Task: estimate the DFT (r2SCAN) result for Sr2MgPd3Sb4 (space group No. 115).
Answer: mean atomic volume 24.3 Å³ per atom

Task: estimate the r2SCAN+U+rVV10 result for Cu3Mg(OH)6Cl2 (space group P-3m1).
Answer: mean atomic volume 10.6 Å³ per atom
When it is measured, the volume is 10.88 Å³/atom (293 K, diffraction).